Simulation summary

formula & symmetry & theory & bulk elastic modulus [GPa] & experiment \\
\hline
UB$_{12}$ (uranium dodecaboride) & Fm-3m & r2SCAN meta-GGA & 234 & bulk modulus 249 GPa \\
Ca$_2$Pd$_3$GaAl$_4$ & P-4m2 & r2SCAN meta-GGA & 87 & - \\
Y$_2$RhGe$_2$ & C2/m & r2SCAN meta-GGA & 102 & - \\
Sm$_2$Te$_4$O$_{11}$ & C2/c & r2SCAN meta-GGA & 58 & - \\
Hf$_4$NbN$_5$ & I4/m & r2SCAN meta-GGA & 287 & - \\
NiPtSb$_4$ & P2/m & r2SCAN meta-GGA & 103 & - \\
Sr$_3$Al$_3$Ge$_2$ & Cmcm & r2SCAN meta-GGA & 45 & - \\
Pd$_4$Cu$_2$Ag & R-3m & r2SCAN meta-GGA & 163 & - \\
Sr$_2$LaNbN$_4$ & Pmn2$_1$ & r2SCAN meta-GGA & 83 & - \\
ErPdCu$_4$ & F-43m & r2SCAN meta-GGA & 138 & - \\
BaCrTeO$_6$ & C2 & r2SCAN meta-GGA & 99 & - \\
La$_3$GeS$_2$ & Immm & r²SCAN+rVV10 & 74 & - \\
W$_4$Fe$_3$ & P6/mmm & r2SCAN meta-GGA & 256 & - \\
orthorhombic europium manganite & - & r²SCAN+U & 177 & bulk modulus 170 GPa (orthorhombic perovskite, 300 K, synchrotron powder XRD in diamond anvil cell) \\
orthorhombic ruthenium ditelluride & - & r2SCAN meta-GGA & 115 & - \\
Hf$_2$Ni$_3$Rh$_3$ & Pmmm & r2SCAN meta-GGA & 212 & - \\